scheelite LaNbO4 | MACE-MPA-0 (machine-learned potential) | cell volume per atom: 14.5 A^3/atom; vs lab value: LaNbO4 (C2/c): volume = 13.85 Å³/atom (diffraction)
Cs2PbF6 (space group P-3m1, #164), at 3 GPa | DFT (PBEsol) | static dielectric constant κ: 6.5
MgZn3Se2Te2 (space group P3m1, #156), at 8 GPa | DFT (PBEsol) | cell volume per atom: 23.2 A^3/atom
HfSe (space group P-6m2, #187) | PET-OMat-S (machine-learned potential) | cell volume per atom: 19.4 A^3/atom
CaLaAsTe (space group R3m, #160) | DFT (PBEsol) (remark: without LO-TO splitting) | highest Γ-point phonon frequency: 203 cm⁻¹
MoPt2Au2 (space group P-3m1, #164) | DFT (PBEsol) (remark: without LO-TO splitting) | highest Γ-point phonon frequency: 232 cm⁻¹
Zr3MnO (space group Pm-3m) | PBEsol+SOC | total magnetic moment per atom: 0.55 μB per atom
MgCdHgTe3 (space group Imm2, #44) | rMGGAC | effective mass of electrons: 0.17 mₑ